First-principles data

## In2SeS (space group Cm), sheet, 1 layer
vdW-DF-cx results
E_vac − E_CBM: 4.33 eV

## Na3As-type Rb₃Sb (0001), t_film = 5.6 Å
PW91 results
E_vac − E_CBM: 0.54 eV
lab value: Rb3Sb (cubic): electron affinity 1.2 eV (p-type photocathode)

## trigonal ordered In₀.₅Sc₀.₅N (112̄0) (space group P3m1), t_film = 7.1 Å
hybrid DFT (HSE06) results
E_vac − E_CBM: 2.89 eV

## monoclinic CGe₄Si₃ (010) (space group Cm), t_film = 9.4 Å
DFT (LDA) results
E_vac − E_CBM: 4.67 eV

## NaCl-type SeSn (001), t_film = 14.9 Å
DFT (LDA) results
E_vac − E_CBM: 4.23 eV
lab value: SeSn (orthorhombic (GeS-type, Pnma)): electron affinity 4.03 eV ((100) face, photoemission plus optical absorption)

## bromellite (BeO), (112̄0) surface, t_film = 8.1 Å
DFT (PBE) results
E_vac − E_CBM: 0.36 eV
lab value: BeO (P63mc): electron affinity 1.5 eV

## Sn2GeSi (space group C2/m), (110) surface, 6.1 Å film, hydrogen-capped
revPBE results
E_vac − E_CBM: 3.28 eV

## BaLiTeF (space group P4/nmm), (100) surface, 6.7 Å film
DFT (PBEsol) results
E_vac − E_CBM: 2.25 eV

## HfSe₂, free-standing 2D crystal
DFT (PBE) results
E_vac − E_CBM: 5.02 eV

## In3Al2PAs4 (space group Cm), (010) surface, 4.2 Å film
DFT (PBE) results
E_vac − E_CBM: 3.61 eV

## hexagonal Na₃Sb (0001) (space group P6₃/mmc), t_film = 14.3 Å
DFT (PBE) results
E_vac − E_CBM: 2.32 eV
lab value: Na3Sb (P63/mmc): electron affinity 2.1 eV

## AsGeSe, neutral As-on-Ge antisite (As_{Ge}) (site 1 of 2) in a sheet, simulation box of 24 atoms
DFT (PBEsol) results
E_vac − E_CBM: 4.34 eV

## trigonal InLiTe₂ (112̄0) (space group P3m1), t_film = 9.2 Å
hybrid DFT (HSE06) results
E_vac − E_CBM: 4.20 eV

## orthorhombic GeSiSn (100) (space group Imm2), 4.1 Å slab, dangling bonds saturated with H
DFT (PBEsol) results
E_vac − E_CBM: 3.10 eV

## trigonal ordered Cd₀.₅Mg₀.₅Te (112̄0) (space group P3m1), t_film = 4.6 Å
DFT (r2SCAN) results
E_vac − E_CBM: 3.09 eV

## HfGeO4 (space group Cmmm), (100) surface, 6.6 Å film
PW91 results
E_vac − E_CBM: 6.51 eV

## monoclinic ordered Zr₀.₅Ti₀.₅O₂ (010) (space group P2/c), t_film = 11.0 Å
hybrid DFT (HSE06) results
E_vac − E_CBM: 2.42 eV

## tetragonal ordered Ga₀.₅Al₀.₅N (110) (space group P4/mmm), t_film = 6.2 Å
DFT (PBEsol) results
E_vac − E_CBM: 3.92 eV

## S₂Sb₂Sc₂SeTe₃, free-standing 2D crystal
DFT (r2SCAN) results
remark: doubtful
E_vac − E_CBM: 4.61 eV

## K2PtS2 (space group Immm), (010) surface, 6.9 Å film
DFT (LDA) results
E_vac − E_CBM: 2.80 eV

## GeSi3 (space group R3m), (11-20) surface, 7.8 Å film, hydrogen-capped
HSE06@PBE results
E_vac − E_CBM: 3.20 eV

## rhombohedral BiSbSeTe₂ (space group R3m), free-standing 2D crystal, 3-layer
PBE+D3(BJ) results
remark: doubtful
E_vac − E_CBM: 4.64 eV

## orthorhombic ordered TlCl₀.₅I₀.₅ (space group Amm2), free-standing 2D crystal, thickness 1 layer
DFT (LDA) results
remark: doubtful
E_vac − E_CBM: 3.16 eV

## fluorite CdF2 (space group Fm-3m), (111) surface, 15.9 Å film
DFT (PBE) results
E_vac − E_CBM: 5.28 eV
lab value: CdF2 (fluorite, Fm-3m): electron affinity 4 eV (single crystal, photoemission yield)

## WSSe (space group R3m), sheet, 4 layers
DFT (LDA) results
remark: doubtful: the k-points may have missed a band edge, or a crossing of bands
E_vac − E_CBM: 3.53 eV

## Si3H, neutral H vacancy in a sheet, 32-atom cell
DFT (PBEsol) results
E_vac − E_CBM: 4.35 eV

## orthorhombic ClCsFH (010) (space group Ima2), t_film = 6.9 Å
DFT (LDA) results
E_vac − E_CBM: 2.03 eV

## trigonal As₂CaZn₂ (112̄0) (space group P3̄m1), t_film = 4.2 Å
DFT (PBE) results
E_vac − E_CBM: 3.14 eV

## wurtzite CdTe (101̄0), t_film = 15.9 Å
DFT (r2SCAN) results
E_vac − E_CBM: 3.89 eV
lab value: CdTe (zinc blende, F-43m): electron affinity 4.28 eV (300 K)

## triclinic BrMoTe₄ (space group P1̄), free-standing 2D crystal, thickness 1 layer
HSE06@PBE results
E_vac − E_CBM: 3.78 eV

## BN (space group F-43m), (110) surface, 12.7 Å film
DFT (PBEsol) results
E_vac − E_CBM: 4.28 eV
lab value: BN (cubic, F-43m): electron affinity -0.3 eV

## α-cristobalite-like CO₂ (100), t_film = 6.1 Å
DFT (PBE) results
E_vac − E_CBM: 4.35 eV